DFT results

r²SCAN run on monoclinic AgHg2AlSe3S [Cm] finished: ΔEf = -0.51 eV/atom
PBEsol run on γ-Ge3N4 [Fd-3m], +2% uniaxial strain along [001], other dimensions held (remark: without LO-TO splitting) finished: highest Γ-point phonon frequency = 800 1/cm; vs experiment: unstrained Ge3N4 (Fd-3m): highest zone-centre phonon = 856 cm⁻¹ (powder, Raman spectroscopy)
r²SCAN+D3(BJ) run on rhombohedral ordered In1.5Al0.5O3 [R-3] finished: V/N = 11.7 Å³ per atom
r²SCAN run on rhombohedral In4NSb3 [R3m] finished: mass density = 5.797 g cm⁻³, mean nearest-neighbor separation = 2.586 Å, lattice parameter a = 4.375 Å, c = 43.48 Å, average of the 4 shortest interatomic distances from the N site = 2.459 Å